[DFT (PBEsol)] Fe2MnNi3 (space group P4/mmm), +1% biaxial strain in the (001) plane: volume = 11 Å³ per atom
[PET-OMat-S (machine-learned potential)] Fe3Pt2Mn3 (space group P-4m2) (remark: not the ground state): volume = 13 Å³ per atom
[PET-OMat-S (machine-learned potential)] Cs2HfZrBr6 (space group P-3m1): bulk modulus = 15 GPa
[PET-OMat-S (machine-learned potential)] AlInN6Sc4 (space group C2/m): lowest optical phonon at the zone centre (negative if imaginary) = 124.3 cm⁻¹
[DFT (PBEsol)] AlInO3 (space group P63/mmc), -0.75% biaxial strain in the (0001) plane: mean electron effective mass = 0.27 electron masses
[r²SCAN+rVV10] GeS (space group P63/mmc) (remark: doubtful: it includes the strain energy of another functional's geometry): energy relative to the Cmcm structure = 135.6 meV/atom
[DFT (PBEsol)] BaPtSb (space group P-6m2): lattice constant a = 4.537 Å, lattice constant c = 4.840 Å, density = 8.743 g/cm³, mean distance to the nearest neighbour = 2.935 Å [experiment: a = 4.535, c = 4.884 Å]
[DFT (PBEsol)] GeP2Yb (space group P3m1) (remark: doubtful): density of states within about 0.2 eV of the Fermi level = 0.388 states/eV per atom, mean Fermi velocity = 3.067 10⁵ m/s
[DFT (PBE)] CdMg2O3 (space group Immm), -3% biaxial strain in the (001) plane: calculated band gap = 1.9 eV
[MACE-MPA-0+D3(BJ) (machine-learned potential)] Ag2La2O10Zr3 (space group I4/mmm): volume = 15 Å³ per atom
[PBE0] Ge15Si (space group Pm), at 3 GPa: calculated band gap = 1.4 eV
[DFT (PBEsol)] InSb (space group Pmmn), -3% uniaxial strain along [010]: density of states within about 0.2 eV of the Fermi level = 0.411 states/eV per atom
[DFT (PBE)] Co3CuNi4 (space group P4mm): density of states within about 0.2 eV of the Fermi level = 1.225 states/eV per atom, spin polarisation near the Fermi level = -72.67 %, largest spin moment on one atom = 1.735 μB
[HSE06@PBE] ordered Sn0.5Si0.5O2 (space group P-421m), +0.75% biaxial strain in the (001) plane: calculated smallest direct gap = 3.530 eV
[HSE03] Al2PAs (space group P-4m2): calculated band gap = 1.8 eV
[r²SCAN0] Al2B3Sb5 (space group I-4m2), +1% biaxial strain in the (001) plane: calculated smallest direct gap = 1.396 eV
[DFT (r2SCAN)] AgCrO5Ta (space group C2/c): net magnetic moment = 0.2 μB per atom
[SevenNet-0 (machine-learned potential)] Ba2NbS6Ti (space group P-3m1): elastic constant C11 = 67.48 GPa, elastic constant C12 = 30.80 GPa, elastic constant C13 = 21.80 GPa, elastic constant C33 = 94.87 GPa, elastic constant C44 = -5.20 GPa
[SCC-DFTB (tight binding)] open-framework Si (Si24): calculated band gap = 1.5 eV [experiment: band gap 1.3 eV (Si24, orthorhombic, direct, approximate value)]
[DFT (PBE)] ordered Sn0.25Si0.75O2 (space group C2): calculated smallest direct gap = 3.577 eV
[rev-vdW-DF2] PtTe (space group R-3m), +0.5% biaxial strain in the (0001) plane: density of states within about 0.2 eV of the Fermi level = 0.490 states/eV per atom, mean Fermi velocity = 7.695 10⁵ m/s, energy relative to the unstrained cell = 0.567 meV/atom, mean in-plane stress, positive in tension = 0.732 GPa
[revPBE+D3] AlAsINa (space group Fmmm), -1% biaxial strain in the (010) plane: calculated smallest direct gap = 1.512 eV
[DFT (PBE)] O4VW (space group Cmmm): volume = 11 Å³ per atom
[PBE+D3(BJ)] BaS (space group P63/mmc), started as wurtzite: calculated band gap = 2.6 eV [experiment: BaS (rock salt, Fm-3m): band gap 3.8 eV (indirect)]
[DFT (PBE)] CoTi2 (space group Fm-3m): formation energy = 0.0 eV per atom
[MACE-MPA-0 (machine-learned potential)] Al6Co5Rh (space group P4/mmm): volume = 12 Å³ per atom
[PET-MAD-S 1.6 (machine-learned potential)] Cl4PbSr (space group R-3m), +3% uniaxial strain along [11-20]: energy relative to the unstrained cell = 2.377 meV/atom, uniaxial stress, positive in tension = 0.888 GPa
[DFT (PBEsol)] CN2Nb2Ta (space group C2/m): volume = 11 Å³ per atom
[DFT (LDA)] PtSe4Ti (space group P2/m), at 2 GPa (remark: doubtful): density of states within about 0.2 eV of the Fermi level = 0.306 states/eV per atom
[DFT (PBE)] Sr3Ti2PbO9 (space group P4/mmm): mean electron effective mass = 0.30 electron masses
[DFT (PBEsol)] CoMnPdPt (space group P4mm) (remark: doubtful: it relaxed to a cell whose proportions differ from the given one's by over 8%): formation energy = 0.0 eV per atom
[DFT (PBE)] CGe4Si3Sn2 (space group R3m), +3% biaxial strain in the (0001) plane: volume = 23 Å³ per atom